First-principles data

With CAM-B3LYP, we obtain for inverse spinel NiFe2O4 in Imma (on the r2SCAN+U structure) a calculated band gap of 5.64 eV. With DD-RSH-CAM, we obtain for layered LiCoO2 in R-3m (on the r2SCAN+U structure) a calculated band gap of 6.55 eV. With RPBE, we obtain for monoclinic KYbW2O8 a calculated band gap of 0.00 eV. With B3LYP, we obtain for cubic elpasolite Cs2KMnF6 a calculated band gap of 3.76 eV. With PBE+D3, we obtain for Gd(NO3)(OH)2 in P21, #4 a calculated band gap of 3.41 eV. Calculations on alpha-MnS in Fm-3m, #225 with PBE0 yield a calculated band gap of 3.66 eV. Calculations on Na2CdGe2S6 in Cc, #9 with optB88-vdW yield a calculated band gap of 2.08 eV. With CAM-B3LYP, we obtain for rock-salt LaP in Fm-3m, #225 (geometry optimized with r2SCAN) a calculated band gap of 2.52 eV. Experiment gives AlAs (F-43m) a band gap of 2.16 eV (cubic, indirect). Calculations on AlAs (aluminum arsenide) (geometry optimized with r2SCAN) with HSE06 with spin-orbit coupling yield a calculated band gap of 1.99 eV. Calculations on Cs2Hg3I8 (cesium mercury iodide) in Cm, #8 (after r2SCAN+rVV10 structural relaxation) with evGW0 yield a calculated band gap of 3.53 eV. Calculations on ilmenite-type NiTiO3 with r²SCAN+D4 yield a calculated band gap of 2.36 eV. Experiment gives CsCl (Pm-3m) a band gap of 8.3 eV (CsCl type, mostly low-temperature values). With an optimally tuned hybrid with spin-orbit coupling, we obtain for alpha-CsCl (after r2SCAN+rVV10 structural relaxation) a calculated band gap of 8.58 eV. Calculations on dwornikite (NiSO4·H2O) with r²SCANh yield a calculated band gap of 5.00 eV. Measurements on AgInO2 (R-3m) find a band gap of 1.9 eV (α, delafossite). Calculations on 3R-AgInO2 (geometry optimized with r2SCAN) with HISS yield a calculated band gap of 2.43 eV. Measurements on BaZn2As2 (tetragonal ThCr2Si2-type (beta), I4/mmm) find a band gap of 0.23 eV (ceramic, four-probe dc conductivity). Calculations on orthorhombic BaZn2As2 with HSE06+D3 yield a calculated band gap of 0.71 eV. Measurements on OsS2 (Pa-3) find an optical gap of 2.0 eV (298 K). Calculations on erlichmanite (OsS2) (geometry optimized with r2SCAN) with LAK yield a calculated band gap of 0.26 eV. With LC-ωPBE, we obtain for hexagonal YAlO3 (geometry optimized with r2SCAN) a calculated band gap of 10.81 eV. As measured, Cu3N (Pm-3m) has a band gap of 1.75 eV. With OFR2, we obtain for Cu3N in Pm-3m a calculated band gap of 0.12 eV. Calculations on LiBa4Ga5Se12 in P-421c with DFT (LDA) yield a calculated band gap of 1.88 eV. Calculations on Na3WO4Cl in P4/nmm, #129 (geometry optimized with r2SCAN) with PBE0 yield a calculated band gap of 7.02 eV. Measurements on AgAlS2 (I-42d) find a band gap of 3.13 eV (single crystal, room-temperature gap). Calculations on chalcopyrite AgAlS2 (geometry optimized with r2SCAN) with an optimally tuned hybrid with spin-orbit coupling yield a calculated band gap of 3.83 eV. With mTASK, we obtain for double perovskite Ba2MgWO6 in Fm-3m (on the r2SCAN structure) a calculated band gap of 4.00 eV. Calculations on K2CuIn3Se6 (potassium copper indium selenide) in C2/c, #15 with PBE0 yield a calculated band gap of 2.50 eV. Calculations on LiCa3OsO6 (lithium calcium osmium oxide) in R-3c, #167 with HSE06+D3 yield a calculated band gap of 2.66 eV. As measured, PbWO4 (I41/a) has an optical gap of 3.8 eV (Urbach fit of room-temperature absorption edge). With hybrid DFT (HSE06), we obtain for scheelite-type PbWO4 in I41/a, #88 (geometry optimized with r2SCAN) a calculated band gap of 4.43 eV. Experimentally, SbF3 (Ama2) has an optical gap of 4.3 eV (UV-vis-NIR absorption edge). With PBE+D3, we obtain for SbF3 in Ama2 a calculated band gap of 4.51 eV. As measured, NaH3Se2O6 (P21/c) has an optical gap of 4.9 eV (single crystal, 298 K, approximate value, optical absorption edge). With mBJ, we obtain for NaH3Se2O6 in P21/c, #14 (geometry optimized with r2SCAN) a calculated band gap of 5.73 eV. In experiments on ZrGeTe4 (Cmc21), the band gap is 0.5 eV (photoresponse onset). Calculations on ZrGeTe4 in Cmc21 (on the r2SCAN+rVV10 structure) with PBE0 yield a calculated band gap of 1.33 eV. In the lab, Sn2P2Se6 (P21/c) shows a band gap of 1.73 eV (single crystal). Calculations on Sn2P2Se6 in P21/c, #14 (after r2SCAN+rVV10 structural relaxation) with r²SCAN+rVV10's gap plus its shift to 300 K, by r²SCAN's harmonic phonons, and in part a learned potential's expansion of a structure that it relaxed and DFT didn't yield a calculated band gap of 1.19 eV. As measured, LiLuF4 (I41/a) has a band gap of 10.4 eV (scheelite, single crystal). With r²SCAN0, we obtain for scheelite LiLuF4 a calculated band gap of 11.39 eV. Experiment gives Li2CO3 (C2/c) an optical gap of 7.5 eV (roughly, between 7.1 and 7.6 eV by the onset's assumed shape, at 295 K, by reflection electron energy loss spectroscopy). With PBE0, we obtain for zabuyelite (Li2CO3) a calculated band gap of 8.06 eV. When BaIn2O4 (P21/c) is measured, the band gap is 2.8 eV (monoclinic, powder, diffuse reflectance). With CAM-B3LYP, we obtain for BaIn2O4 (barium indium oxide) in P21/c, #14 (geometry optimized with r2SCAN) a calculated band gap of 5.64 eV.